Within DFT (r2SCAN), GdRhBi (space group Pnma) is found to have an average volume per atom of 22.8 Å^3/atom.
Within DFT (r2SCAN), Mg4BaGeSb2 (space group R-3m) is found to have an average volume per atom of 28.3 Å^3/atom.
RbClO4Ne (space group Cmcm) was studied in DFT (r2SCAN), where its average volume per atom equals 18.5 Å^3/atom.
LuSBr (space group Cmcm) was studied in r²SCANh, where its average volume per atom equals 32.3 Å^3/atom.
Within DFT (r2SCAN), LuCuSb2 (space group P4/nmm) is found to have an average volume per atom of 22.0 Å^3/atom.
Experimentally, LiH2BrO (Cmcm) has a volume of 12.80 Å³/atom (diffraction). Within r²SCAN+D4, LiBr·H2O (space group P2) is found to have an average volume per atom of 13.1 Å^3/atom.
Within DFT (r2SCAN), MoSBr (space group F-43m) is found to have an average volume per atom of 21.0 Å^3/atom.
In experiments on Be3N2 (Ia-3), the volume is 6.75 Å³/atom (diffraction). Be3N2 (space group P63/mmc) was studied in r²SCANh, where its average volume per atom equals 6.7 Å^3/atom.
EuCN2 (space group R-3m) was studied in DFT-PBE, where its average volume per atom equals 16.8 Å^3/atom.
Within DFT (r2SCAN), In4Ni3Sc3 (space group Im-3m) is found to have an average volume per atom of 19.1 Å^3/atom.
GaZnAsTe (space group Pmm2) was studied in r²SCAN+rVV10, where its average volume per atom equals 25.1 Å^3/atom.
ordered Cs0.75Li0.25Sn (space group P-4m2) was studied in DFT (r2SCAN), where its average volume per atom equals 45.8 Å^3/atom.
Within DFT (r2SCAN), TlBr3 (space group I4132) is found to have an average volume per atom of 45.6 Å^3/atom.
Within r²SCAN+rVV10, UThSb2As2 (space group I4/mmm) is found to have an average volume per atom of 25.6 Å^3/atom.
Mn2TlAsTe (space group P4/nmm) was studied in r²SCAN+rVV10, where its average volume per atom equals 25.4 Å^3/atom.
As measured, CaSb2O6 (P-31m) has a volume of 13.27 Å³/atom (294 K, diffraction). CaSb2O6 (space group P42/mnm) was studied in DFT-PBE, where its average volume per atom equals 12.9 Å^3/atom.
AgCsSe (space group Cmcm) was studied in DFT-PBE, where its average volume per atom equals 39.0 Å^3/atom.
Within DFT (r2SCAN), Co3LuGe2 (space group P6/mmm) is found to have an average volume per atom of 13.9 Å^3/atom.
As measured, SiP (Cmc21) has a volume of 20.64 Å³/atom (293 K, diffraction). SiP (space group P63/mmc) was studied in r²SCAN+rVV10, where its average volume per atom equals 20.6 Å^3/atom.
MoVKO6 (space group Pnma) was studied in DFT (r2SCAN), where its average volume per atom equals 14.0 Å^3/atom.
OsNaO3 (space group R-3c) was studied in DFT (r2SCAN), where its average volume per atom equals 10.9 Å^3/atom.
Within DFT (r2SCAN), Ti3La2O9 (space group P-3m1) is found to have an average volume per atom of 12.5 Å^3/atom.
Within DFT (r2SCAN), Ga3Sc2Li (space group P63/mmc) is found to have an average volume per atom of 17.7 Å^3/atom.
BaSr2Cl6 (space group P-3m1) was studied in DFT (r2SCAN), where its average volume per atom equals 30.0 Å^3/atom.